Simulation summary

[PBEsol] intermetallic RuFe3Zn4 (space group No. 123) (remark: doubtful: the cell is unstable against strain in DFT): elastic constant C11 = 144.7 GPa, elastic constant C12 = 173.7 GPa, elastic constant C13 = 141.8 GPa, elastic constant C33 = 255.5 GPa, elastic constant C44 = 102.1 GPa
[rVV10] intermetallic NbNi2Fe (space group No. 123) (remark: doubtful: the cell is unstable against strain in DFT): elastic constant C11 = 185.4 GPa, elastic constant C12 = 225.7 GPa, elastic constant C13 = 127.8 GPa, elastic constant C33 = 313.4 GPa, elastic constant C44 = 62.71 GPa
[SOGGA] CsBrF2 (space group No. 166), on the lattice of RbBrF2: elastic constant C11 = 30.25 GPa, elastic constant C12 = 30.74 GPa, elastic constant C13 = 27.54 GPa, elastic constant C33 = 25.00 GPa, elastic constant C44 = -5.36 GPa
[SevenNet-l3i5 (machine-learned potential)] bismuth gold fluoride (BiAuF6) (space group No. 225): elastic constant C11 = 75.43 GPa, elastic constant C12 = 76.57 GPa, elastic constant C44 = 6.25 GPa
[PET-MAD-S 1.6 (machine-learned potential)] SnC8Si3 (space group No. 156): elastic constant C11 = 488.8 GPa, elastic constant C12 = 126.5 GPa, elastic constant C13 = 10.79 GPa, elastic constant C33 = 254.7 GPa, elastic constant C44 = -27.86 GPa
[PBEsol] intermetallic Pd3NiZn2 (space group No. 123) (remark: doubtful: the cell is unstable against strain in DFT): elastic constant C11 = 165.2 GPa, elastic constant C12 = 197.9 GPa, elastic constant C13 = 166.6 GPa, elastic constant C33 = 214.1 GPa, elastic constant C44 = 98.66 GPa
[SevenNet-l3i5 (machine-learned potential)] indium copper titanium chloride (InCuTiCl6) (space group No. 149) (remark: doubtful: the cell is unstable against strain in DFT): elastic constant C11 = 27.78 GPa, elastic constant C12 = 24.22 GPa, elastic constant C13 = 11.21 GPa, elastic constant C33 = 18.22 GPa, elastic constant C44 = 3.82 GPa
[PET-OMat-S (machine-learned potential)] intermetallic HgSnBi2 (space group No. 123): elastic constant C11 = 21.90 GPa, elastic constant C12 = 12.34 GPa, elastic constant C13 = -13.99 GPa, elastic constant C33 = -58.41 GPa, elastic constant C44 = 9.62 GPa
[r²SCAN] CsHF2 (caesium bifluoride) (space group No. 194): elastic constant C11 = 22.05 GPa, elastic constant C12 = 14.82 GPa, elastic constant C13 = 14.65 GPa, elastic constant C33 = 25.48 GPa, elastic constant C44 = -0.65 GPa
[MACE-MPA-0 (machine-learned potential)] intermetallic NiPd3InSn (space group No. 156): elastic constant C11 = 178.7 GPa, elastic constant C12 = 116.4 GPa, elastic constant C13 = 74.04 GPa, elastic constant C33 = 202.2 GPa, elastic constant C44 = 6.76 GPa
[MACE-MPA-0 (machine-learned potential)] Ti2Nb2B3 (space group R-3m): elastic constant C11 = 241.7 GPa, elastic constant C12 = 146.2 GPa, elastic constant C13 = 107.8 GPa, elastic constant C33 = 209.6 GPa, elastic constant C44 = -54.39 GPa
[PET-OMat-S (machine-learned potential)] SnAgBaNaS4 (space group No. 82): elastic constant C11 = 62.16 GPa, elastic constant C12 = 33.52 GPa, elastic constant C13 = 25.33 GPa, elastic constant C33 = 38.93 GPa, elastic constant C44 = 13.42 GPa
[PET-OMAD-S (machine-learned potential)] intermetallic V7Li (space group No. 139): elastic constant C11 = 169.8 GPa, elastic constant C12 = 138.8 GPa, elastic constant C13 = 118.3 GPa, elastic constant C33 = 186.0 GPa, elastic constant C44 = 0.07 GPa
[MACE-MPA-0 (machine-learned potential)] WRhCoCu (space group F-43m) (remark: doubtful: the cell is unstable against strain in DFT): elastic constant C11 = 210.8 GPa, elastic constant C12 = 264.2 GPa, elastic constant C44 = 131.9 GPa
[SevenNet-l3i5 (machine-learned potential)] intermetallic In2CoSn (space group No. 194): elastic constant C11 = 73.61 GPa, elastic constant C12 = 126.7 GPa, elastic constant C13 = 72.24 GPa, elastic constant C33 = 92.23 GPa, elastic constant C44 = 5.71 GPa
[MACE-MPA-0 (machine-learned potential)] KAu2P (space group I-42d) (remark: doubtful): elastic constant C11 = 27.90 GPa, elastic constant C12 = 19.62 GPa, elastic constant C13 = 43.61 GPa, elastic constant C33 = 111.1 GPa, elastic constant C44 = 1.19 GPa
[CHGNet 0.3.0 (machine-learned potential)] Tl2MnF6 (space group P-3m1): elastic constant C11 = 43.42 GPa, elastic constant C12 = 31.03 GPa, elastic constant C13 = 29.17 GPa, elastic constant C33 = 50.48 GPa, elastic constant C44 = -9.66 GPa
[PBEsol] NiFe (space group Pm-3m) (remark: doubtful: the cell is unstable against strain in DFT): elastic constant C11 = 123.3 GPa, elastic constant C12 = 235.9 GPa, elastic constant C44 = 99.07 GPa
[PET-OMat-S (machine-learned potential)] Mn8Ru3Pd (space group P4/mmm): elastic constant C11 = 243.6 GPa, elastic constant C12 = 320.4 GPa, elastic constant C13 = 248.2 GPa, elastic constant C33 = 318.1 GPa, elastic constant C44 = 107.0 GPa
[GFN1-xTB (tight binding)] Pt (space group Fm-3m): elastic constant C11 = 197.8 GPa, elastic constant C12 = 191.8 GPa, elastic constant C44 = -30.68 GPa [measured: C11 = 346.7 GPa (single crystal, 300 K), C12 = 251 GPa (fcc), C44 = 73.4 GPa (single crystal, 300 K, inelastic X-ray scattering)]
[PET-OMat-S (machine-learned potential)] PbCdZnSe3 (space group P3m1): elastic constant C11 = 45.75 GPa, elastic constant C12 = 34.55 GPa, elastic constant C13 = 28.03 GPa, elastic constant C33 = 63.82 GPa, elastic constant C44 = -22.78 GPa
[PET-OMat-S (machine-learned potential)] intermetallic TiAuNiGa (space group No. 216), on the lattice of TiPdNiGa: elastic constant C11 = 178.4 GPa, elastic constant C12 = 190.8 GPa, elastic constant C44 = 61.71 GPa
[PBEsol] titanium iron nitride (Ti2FeN) (space group No. 194): elastic constant C11 = 352.4 GPa, elastic constant C12 = 89.78 GPa, elastic constant C13 = 105.6 GPa, elastic constant C33 = 377.1 GPa, elastic constant C44 = 34.80 GPa, Poisson's ratio (Hill average) = 0.319
[PBEsol] Ba3PbO5 (space group P-43m) (remark: doubtful: the cell is unstable against strain in DFT): elastic constant C11 = 78.00 GPa, elastic constant C12 = 63.32 GPa, elastic constant C44 = -10.01 GPa
[MACE-MPA-0 (machine-learned potential)] Co2B (dicobalt boride) (space group No. 194), on the lattice of Pt2B: elastic constant C11 = -8.38 GPa, elastic constant C12 = -26.85 GPa, elastic constant C13 = -60.33 GPa, elastic constant C33 = -70.12 GPa, elastic constant C44 = 14.63 GPa
[PBEsol] intermetallic MgTaIr2 (space group No. 123) (remark: doubtful: the cell is unstable against strain in DFT): elastic constant C11 = 136.4 GPa, elastic constant C12 = 307.3 GPa, elastic constant C13 = 141.3 GPa, elastic constant C33 = 293.2 GPa, elastic constant C44 = 89.45 GPa
[PET-OMat-S (machine-learned potential)] titanium palladium germanide (TiPd4Ge3) (space group No. 139): elastic constant C11 = 169.7 GPa, elastic constant C12 = 97.25 GPa, elastic constant C13 = 119.5 GPa, elastic constant C33 = 133.3 GPa, elastic constant C44 = -2.05 GPa
[PET-OMat-S (machine-learned potential)] intermetallic Cu5NiSn2 (space group No. 160): elastic constant C11 = 183.8 GPa, elastic constant C12 = 99.26 GPa, elastic constant C13 = 75.69 GPa, elastic constant C33 = 206.2 GPa, elastic constant C44 = 21.52 GPa
[r²SCAN] tantalum carbide (Ta6C) (space group No. 162) (remark: doubtful: the cell is unstable against strain in DFT): elastic constant C11 = -680.3 GPa, elastic constant C12 = 1192 GPa, elastic constant C13 = 149.0 GPa, elastic constant C33 = 358.2 GPa, elastic constant C44 = -174.7 GPa
[PET-OMat-S (machine-learned potential)] intermetallic NaBaCdBi (space group No. 129): elastic constant C11 = 29.99 GPa, elastic constant C12 = 14.23 GPa, elastic constant C13 = 16.43 GPa, elastic constant C33 = 32.60 GPa, elastic constant C44 = -1.99 GPa
[PET-OMAD-S (machine-learned potential)] intermetallic NbIr2Al (space group No. 225): elastic constant C11 = 22.53 GPa, elastic constant C12 = 342.8 GPa, elastic constant C44 = -58.00 GPa
[PET-OMat-S (machine-learned potential)] intermetallic YAg5Al2 (space group No. 139): elastic constant C11 = 97.66 GPa, elastic constant C12 = 54.97 GPa, elastic constant C13 = 77.10 GPa, elastic constant C33 = 101.7 GPa, elastic constant C44 = -23.55 GPa